{"compound": "GaAl4InP3Sb3", "space_group": "Pm", "method": "DFT-PBEsol", "cell volume per atom [A^3/atom]": 25}
{"compound": "Ni3Ge2", "space_group": "R-3m", "method": "DFT-PBEsol", "cell volume per atom [A^3/atom]": 13}
{"compound": "Bi2Se3", "space_group": "P21/m", "method": "DFT-r2SCAN", "cell volume per atom [A^3/atom]": 32, "experiment": "Bi2Se3 (R-3m): volume = 28.38 Å³/atom (diffraction)"}
{"compound": "ordered Co2WSi0.5Ge1.5", "space_group": "Amm2", "method": "DFT-r2SCAN", "cell volume per atom [A^3/atom]": 13}
{"compound": "RuRhAl4", "space_group": "Cmmm", "method": "DFT-r2SCAN", "cell volume per atom [A^3/atom]": 14}
{"compound": "Pt5GeP", "space_group": "P4/mmm", "method": "DFT-HSE06", "cell volume per atom [A^3/atom]": 15}
{"compound": "BaRh2GeP", "space_group": "I4mm", "method": "r2SCAN+D3(BJ)-ATM+SOC", "cell volume per atom [A^3/atom]": 21}
{"compound": "InPtMg", "space_group": "I4mm", "method": "DFT-PBEsol", "cell volume per atom [A^3/atom]": 18}
{"compound": "2H-SnS2", "space_group": "P-3m1", "method": "DFT (LDA)", "cell volume per atom [A^3/atom]": 22}
{"compound": "AuYSi", "space_group": "P-6m2", "method": "DFT-PBEsol", "remark": "doubtful: it relaxed to a cell whose proportions differ from the given one's by over 8%", "cell volume per atom [A^3/atom]": 20, "experiment": "AuYSi (P63mc): volume = 20.03 Å³/atom (diffraction)"}
{"compound": "V2Ti3N4", "space_group": "C2/m", "method": "PET-OMat-S (machine-learned potential)", "cell volume per atom [A^3/atom]": 10}
{"compound": "CrZrHf2N4", "space_group": "Pmmm", "method": "DFT-HSE06", "cell volume per atom [A^3/atom]": 11}
{"compound": "Cs2SbOF5", "space_group": "I4mm", "method": "SevenNet-0 (machine-learned potential)", "cell volume per atom [A^3/atom]": 23}
{"compound": "Al3AgNiCo", "space_group": "I4/mmm", "method": "mBEEF", "cell volume per atom [A^3/atom]": 13}
{"compound": "MgCd2Te3", "space_group": "Cmc21", "method": "DFT-r2SCAN", "cell volume per atom [A^3/atom]": 35}
{"compound": "layered perovskite ZnK2F4", "method": "DFT-HSE06", "cell volume per atom [A^3/atom]": 16, "experiment": "volume = 15.42 Å³/atom (diffraction)"}
{"compound": "BeLi2Ge", "space_group": "Imm2", "method": "OFR2", "cell volume per atom [A^3/atom]": 12}
{"compound": "BaYTe2H", "space_group": "P4/mmm", "method": "PET-OMAD-S (machine-learned potential)", "cell volume per atom [A^3/atom]": 30}
{"compound": "AlW4Se8", "space_group": "F-43m", "method": "PET-MAD-S 1.6 (machine-learned potential)", "cell volume per atom [A^3/atom]": 21}
{"compound": "Al3MoTi4", "space_group": "I4/mmm", "method": "PET-OMAD-S (machine-learned potential)", "cell volume per atom [A^3/atom]": 16}
{"compound": "ordered K2LiAl0.5Ga0.5P2", "space_group": "I222", "method": "WC", "cell volume per atom [A^3/atom]": 23}
{"compound": "FeCaPN", "space_group": "P4/nmm", "method": "DFT-r2SCAN", "cell volume per atom [A^3/atom]": 13}
{"compound": "Ag3PdNi4", "space_group": "Fmmm", "method": "DFT-PBEsol", "cell volume per atom [A^3/atom]": 13}
{"compound": "Ru2Rh2Co3", "space_group": "R3m", "method": "DFT-r2SCAN", "cell volume per atom [A^3/atom]": 13}